DFT results

Within r²SCAN, Cs2P2SO5 (Imm2, orthorhombic) (biaxial ε∥ = +2%, (001) plane) (remark: without LO-TO splitting) is found to have a highest optical phonon frequency at Γ of 1253 cm-1.

Within HSE, Ca2AlF8 (C2/m, monoclinic) (+1.5% [100]/[010] shear strain) (remark: without LO-TO splitting) is found to have a highest optical phonon frequency at Γ of 586 cm-1.

Within HSE, Au3Li (P4/mmm) (remark: without LO-TO splitting) is found to have a highest optical phonon frequency at Γ of 373 cm-1.

Within GGA-PBEsol, ordered Cd0.25Hg0.75Te (R3m, rhombohedral) (remark: without LO-TO splitting) is found to have a highest optical phonon frequency at Γ of 148 cm-1.

LaZnSi (P63/mmc) was studied in HSE12s (remark: without LO-TO splitting), where its highest optical phonon frequency at Γ equals 326 cm-1.

Within r²SCAN, CdZnSn2O6 (R3, rhombohedral) (fixed CoZnSn2O6 cell) (remark: without LO-TO splitting) is found to have a highest optical phonon frequency at Γ of 687 cm-1.

Within GGA-PBEsol, Ba2HfSe4 (I4/mmm, tetragonal) (biaxial ε∥ = +0.5%, (001) plane) (remark: without LO-TO splitting) is found to have a highest optical phonon frequency at Γ of 235 cm-1.

Within HSE, TaTi5C3 (P31m, trigonal) (remark: without LO-TO splitting) is found to have a highest optical phonon frequency at Γ of 685 cm-1.

Within MACE-MPA-0 (machine-learned potential), CsKOsO4 (I-4, tetragonal) (fixed CsRbOsO4 cell) (remark: without LO-TO splitting) is found to have a highest optical phonon frequency at Γ of 858 cm-1.

Within r²SCAN, B4N2AsP (Pm, monoclinic) (at p = 1.5 GPa) (remark: without LO-TO splitting) is found to have a highest optical phonon frequency at Γ of 1010 cm-1.

Within r²SCAN+D3(BJ), 2H-WS2 (P63/mmc) (at 2 GPa) (remark: without LO-TO splitting) is found to have a highest optical phonon frequency at Γ of 450 cm-1. In the lab, WS2 (P63/mmc) at ambient pressure shows a highest zone-centre phonon of 438.3 cm⁻¹ (powder, 300 K, infrared reflectance).

TiRu3 (Pm-3m, cubic) was studied in GGA-PBEsol (remark: without LO-TO splitting), where its highest optical phonon frequency at Γ equals 241 cm-1.

Within r²SCAN, HfRu2Si (Fm-3m, cubic) (remark: without LO-TO splitting) is found to have a highest optical phonon frequency at Γ of 250 cm-1.

spinel MgV2O4 (Fd-3m) (+3% biaxial strain in the (001) plane) was studied in MACE-MPA-0 (machine-learned potential) (remark: not the ground state; without LO-TO splitting), where its highest optical phonon frequency at Γ equals 556 cm-1.

HfPtPd2 (P4/mmm, tetragonal) was studied in r²SCAN (remark: without LO-TO splitting), where its highest optical phonon frequency at Γ equals 198 cm-1.

Within r²SCAN, thortveitite-type In2Si2O7 (remark: without LO-TO splitting) is found to have a highest optical phonon frequency at Γ of 1154 cm-1. When it is measured, the highest zone-centre phonon is 1175 cm⁻¹ (infrared spectroscopy).